{"formula": "ordered Sn0.25Ge0.75", "sg": "Cm", "xc": "LDA", "density of states within about 0.4 eV of the Fermi energy [states/eV per atom]": 0.093}
{"formula": "Ag2Ba2O3S", "sg": "Fmmm", "xc": "HSEsol", "density of states within about 0.4 eV of the Fermi energy [states/eV per atom]": 0.152, "highest zone-center phonon frequency of the computed cell [cm-1]": 553.5}
{"formula": "Co6Zn3Si2Ge", "sg": "Cmmm", "case": "-1% biaxial strain in the (001) plane", "xc": "HSE12", "density of states within about 0.4 eV of the Fermi energy [states/eV per atom]": 0.302, "strain-induced change in total energy [meV atom⁻¹]": 2.483, "average in-plane stress (σ_xx + σ_yy)/2 (tensile > 0) [GPa]": -3.720}
{"formula": "Cu3HfS3Se", "sg": "R3m", "xc": "r²SCAN+SOC", "density of states within about 0.4 eV of the Fermi energy [states/eV per atom]": 0.710, "energy of mixing ΔE_mix (reference states: HfCu3S4 and HfCu3Se4, both in space group P-43m) [meV atom⁻¹]": -3.494}
{"formula": "SiSe2 (silicon diselenide)", "sg": "Pa-3", "xc": "r2SCAN", "density of states within about 0.4 eV of the Fermi energy [states/eV per atom]": 0.359}
{"formula": "Cd3InRh2", "sg": "Fmmm", "xc": "HSE06", "density of states within about 0.4 eV of the Fermi energy [states/eV per atom]": 0.303, "isotropic shear modulus μ (Hill approximation) [GPa]": 48.80, "Young's modulus (Voigt–Reuss–Hill average) [GPa]": 125.7, "highest zone-center phonon frequency of the computed cell [cm-1]": 231.6, "energy of mixing ΔE_mix (reference states: RhIn2 and RhCd2, both in space group I4/mcm) [meV atom⁻¹]": -46.80, "Poisson's ratio ν_H in the Hill approximation": 0.288}
{"formula": "FeO (iron(II) oxide)", "sg": "Cmcm", "experimental value": "FeO (Fm-3m): ordered moment 4.03 μB (for Fe, for the composition Fe₀.₉₉O, at 8 K, by neutron diffraction, on a powder)", "xc": "PBEsol", "density of states within about 0.4 eV of the Fermi energy [states/eV per atom]": 0.701, "highest zone-center phonon frequency of the computed cell [cm-1]": 472.4, "max. atomic spin moment m_s [Bohr magnetons]": 3.195}
{"formula": "Al2WZn", "sg": "Fmmm", "xc": "HSE06", "density of states within about 0.4 eV of the Fermi energy [states/eV per atom]": 0.057}
{"formula": "MoS2Se2Sn", "sg": "P3m1", "xc": "optB88-vdW", "density of states within about 0.4 eV of the Fermi energy [states/eV per atom]": 0.413}
{"formula": "ordered Ti2BiSb2.5As0.5", "sg": "Amm2", "case": "-1.2% (010) biaxial strain", "xc": "MS0", "density of states within about 0.4 eV of the Fermi energy [states/eV per atom]": 0.417}
{"formula": "ordered Ba0.375Sr0.625Pb2", "sg": "Pm", "xc": "mBEEF", "density of states within about 0.4 eV of the Fermi energy [states/eV per atom]": 0.436}
{"formula": "TaAgPd", "sg": "Ama2", "xc": "HSE06", "density of states within about 0.4 eV of the Fermi energy [states/eV per atom]": 0.328, "isotropic shear modulus μ (Hill approximation) [GPa]": 41.06, "Young's modulus (Voigt–Reuss–Hill average) [GPa]": 114.9, "highest zone-center phonon frequency of the computed cell [cm-1]": 198.1, "Poisson's ratio ν_H in the Hill approximation": 0.400, "longitudinal sound velocity v_l (polycrystalline) [km/s]": 4.269}
{"formula": "Na2Pd3", "sg": "C2/m", "xc": "HISS", "density of states within about 0.4 eV of the Fermi energy [states/eV per atom]": 0.270}
{"formula": "Hf3Pd", "sg": "P4/mmm", "xc": "PBEsol", "density of states within about 0.4 eV of the Fermi energy [states/eV per atom]": 0.904, "highest zone-center phonon frequency of the computed cell [cm-1]": 159.5}
{"formula": "AsB5N2PSb", "sg": "Cm", "xc": "PBEsol", "density of states within about 0.4 eV of the Fermi energy [states/eV per atom]": 0.067, "highest zone-center phonon frequency of the computed cell [cm-1]": 970.1}
{"formula": "HfSeTe", "sg": "P3m1", "xc": "LDA", "density of states within about 0.4 eV of the Fermi energy [states/eV per atom]": 0.214}